Calculated properties

r²SCAN+DMFT at 600 K predicts that cubic Rh2In2O7 [Fd-3m, No. 227] (double counting: following, kelvin: 600) has a magnetic ions' share of the states at the poorer edge of the gap by DMFT, taken as 0 if there is no gap or a wide band sets it of 0.00 %.

HSE06 hybrid DFT gives Ga6Te5Se [P-1] a calculated least direct gap of 1.68 eV and a calculated band gap with spin-orbit coupling of 1.62 eV.

r²SCANh gives hexagonal YN (yttrium(III) nitride) [P63/mmc, No. 194] a calculated least direct gap of 1.97 eV, a calculated band gap with spin-orbit coupling of 1.70 eV, a density of 5.00 g/cm³ and an energy above competing phases of 108 meV/atom. Experimentally, YN (Fm-3m) has a smallest direct gap of 1.45 eV (powder, optical absorption edge) and a band gap of 1.5 eV. Experimentally, YN (cubic, Fm-3m) has a density of 5.9 g/cm³ (theoretical density).

r2SCAN meta-GGA predicts that orthorhombic AlTi5GeSi8 [Amm2, No. 38] has a volume of 14 Å³/atom.

r2SCAN meta-GGA predicts that hexagonal CuNiFeBaGe2 [P-6m2, No. 187] has a volume of 19 Å³/atom.

HSE06 hybrid DFT predicts that fluorite-type MgF2 [Fm-3m] has a calculated least direct gap of 9.58 eV. Measurements on MgF2 (P42/mnm) find an optical gap of 11.8 eV (single crystal, approximate one-photon absorption edge).

r2SCAN meta-GGA predicts that Rb2NbO3 [C2/m] has an energy of formation of -2.2 eV/atom.

an estimate of Ce³⁺'s light (PBEsol ΔSCF and a learned potential's force constants, scaled to measurement) predicts that orthorhombic LuGdCaO4 [Pnma, No. 62] has an estimated energy of Ce³⁺'s 5d-4f emission of 2.04 eV.

r²SCAN+D4 predicts that monoclinic TiAuTe4 [P21/m, No. 11] has a volume of 27 Å³/atom.

RPBE predicts that a (011) slab of monoclinic molybdenum(IV) oxide [P21/c, No. 14] (slab: large) has an adsorption energy of H by RPBE of -0.70 eV.

r2SCAN meta-GGA gives 3R delafossite CuYO2 a volume of 15 Å³/atom.

r2SCAN meta-GGA predicts that a (10-10) slab of trigonal GeSi11C12 [P31m, No. 157] has a surface energy of 2.8 J/m2.

r2SCAN meta-GGA gives LaAlB4 [Pbam] a bulk modulus of 164 GPa.

r²SCAN+rVV10 gives a (001) slab of orthorhombic MgCO3 (magnesium carbonate) [Pnma, No. 62] (atoms: as cut) a semilocal ionisation energy of 9.23 eV and a semilocal electron affinity of 4.08 eV.

r²SCAN+rVV10 predicts that orthorhombic VGaI2Br [Cmcm, No. 63] has a density of 4.53 g/cm³, an energy above competing phases of 136 meV/atom and a cohesive energy of 3.11 eV/atom.

r2SCAN meta-GGA gives Sb4B3N3 [P321] a volume of 21 Å³/atom.

r²SCAN, of the electrons alone, at long wavelengths predicts that lambda-neodymium borate has a birefringence of 0.095 and a refractive index of 1.887. Experiment gives it a refractive index of 1.903 (at 589 nm, greatest principal value).

r²SCAN+U predicts that orthorhombic MnPO4 (manganese(III) orthophosphate) [Cmcm, No. 63] (remark: the magnetic order is undecided) has a net moment of 0.7 μB/atom.

r2SCAN meta-GGA gives Y6Ge17 [P-62m] a shear modulus of 39 GPa and a Young's modulus of 98 GPa.

r2SCAN meta-GGA gives tetragonal Ac3AsS2 [I4/mmm, No. 139] a volume of 30 Å³/atom.

r²SCAN+rVV10 gives In6Ga6O15(AsO4)2 [P321] an energy of formation of -1.8 eV/atom.

r²SCAN+rVV10, against HSE06's band edges gives a H interstitial defect in tetragonal In2Zn4CuLiTe8 [P-42m, No. 111] a defect's donor level, below the conduction-band bottom of 0.87 eV, a defect's acceptor level, above the valence-band top of 0.94 eV, a defect's deepest level, from the nearer band edge of 0.87 eV and a formation energy of interstitial H⁺ at the valence-band top of 1.10 eV.

r2SCAN meta-GGA predicts that a (110) slab of tetragonal Al2ZnRh [P4/mmm, No. 123] has a surface energy of 0.9 J/m2.

r2SCAN meta-GGA predicts that Mg3B2O2 [R-3m] has a volume of 9 Å³/atom.

GGA-PBEsol gives monoclinic Al7LiO2N6 [P2/m, No. 10] a density of 3.11 g/cm³ and an energy above competing phases of 23 meV/atom.

r2SCAN meta-GGA predicts that triclinic Ni2Cs3Se4 [P-1, No. 2] has a density of 4.49 g/cm³ and a cohesive energy of 3.27 eV/atom.

r2SCAN meta-GGA gives monoclinic BiNa2SbO6 [P21/c, No. 14] an energy of formation of -1.5 eV/atom.

r2SCAN meta-GGA gives tetragonal Ba3CaBe4C2N8 [P4/nbm, No. 125] a density of 4.24 g/cm³, an energy above competing phases of 28 meV/atom and a cohesive energy of 5.34 eV/atom.

r2SCAN meta-GGA predicts that Li3Au28Zn18In7 [R3] has a shear modulus of 23 GPa and a Young's modulus of 65 GPa.

r2SCAN meta-GGA predicts that a dilute Cu solute in TaV3C [Pnma] has a heat of solution of Cu of 1.13 eV, a heat of solution of Cu at saturation of 1.13 eV, a change of volume by one atom of Cu of -0.7 Å³ and an excess of the heat at saturation over that from the element of 0.00 eV.

r2SCAN meta-GGA gives orthorhombic ReScO5 [Pnma, No. 62] a volume of 20 Å³/atom.

r2SCAN meta-GGA gives rhombohedral ordered Mg0.5Hg0.5O [R-3m, No. 166] an electronic permittivity by r2SCAN of 4.89.